DFT results

We ran LDA (VWN) on orthorhombic S4SnV (space group #65) and found that its magnetic moment is 0.16 μB per atom.

When hcp nickel (space group #194) (+1.6% strain applied along the [1-100] axis) is calculated with DFT (PBEsol), the magnetic moment is 0.64 μB per atom. Experimentally, unstrained Ni (Fm-3m) has a saturation moment per atom of 0.6 μB (bulk).

When tetragonal CoCuMo9Pt (space group #99) is calculated with DFT (PBE), the magnetic moment is 0.04 μB per atom.

We ran DFT (PBEsol) on MnFe2Pt4Ni5 (space group P4mm) (+1.5% uniaxial strain along [001]) and found that its magnetic moment is 1.17 μB per atom.

When rhombohedral Mn2O6TiZr (space group #146) ((0001) in-plane biaxial strain of -0.75%) is calculated with DFT (LDA), the magnetic moment is 0.00 μB per atom.

When orthorhombic Co2Ga3Gd (space group #63) is calculated with PBE+U, the magnetic moment is 1.20 μB per atom.

When tetragonal Co3Fe2Ni3 (space group #115) (-2.4% (001) biaxial strain, out-of-plane dimension fixed) is calculated with DFT (PBE), the magnetic moment is 1.46 μB per atom.

When Fe2CoNiB4 (space group Pm) is calculated with WC, the magnetic moment is 0.13 μB per atom.

When trigonal Bi2EuMg2 (space group #164) ((0001) in-plane biaxial strain of +2.4%) is calculated with DFT (PBEsol), the magnetic moment is 1.40 μB per atom. As measured, unstrained Bi2EuMg2 (trigonal CaAl2Si2-type, P-3m1) has a saturation moment per atom of 1.36 μB (single crystal, 2 K, SQUID magnetometry).

We ran DFT (PBE) on orthorhombic Fe2Ni3Pd2Ru (space group #25) ((010) in-plane biaxial strain of +1.5%) and found that its magnetic moment is 1.18 μB per atom.

We ran SCAN on tetragonal IrMn (space group #123) and found that its magnetic moment is 0.00 μB per atom.

We ran DFT (PBEsol) on a nanosheet of FeSbSe4 (remark: not the ground state) and found that its magnetic moment is 0.26 μB per atom.

When Cs2CoP2O7 (space group P-421m) is calculated with PBE+U, the magnetic moment is 0.00 μB per atom.

We ran DFT (r2SCAN) on rhombohedral Co2FeMn3O8 (space group #166) and found that its magnetic moment is 0.78 μB per atom.

When trigonal AgCoNi (space group #156) (ε = -2.25% along [0001], all other strain components zero) is calculated with vdW-DF (remark: doubtful), the magnetic moment is 0.00 μB per atom.

We ran SCAN on cubic VZr (space group #221) (remark: not the ground state) and found that its magnetic moment is 1.40 μB per atom.